Task: estimate the optB88-vdW result for LaAgO3 (Ama2, #40).
Answer: mean atomic volume 15 Å³ per atom

Q: What does r2SCAN give for Bi2Se3 (R-3)?
A: The mean atomic volume is 32 Å³ per atom.
Measurements on Bi2Se3 (R-3m) find a volume of 28.38 Å³/atom (diffraction).

Q: What does HSE06 give for stannite-type CuMn2InSe4 (I-42m)?
A: The mean atomic volume is 25 Å³ per atom.

Q: What does HSE06 give for AgAuZnSiS4 (I-4, #82) (+1% biaxial strain in the (001) plane)?
A: The mean atomic volume is 21 Å³ per atom.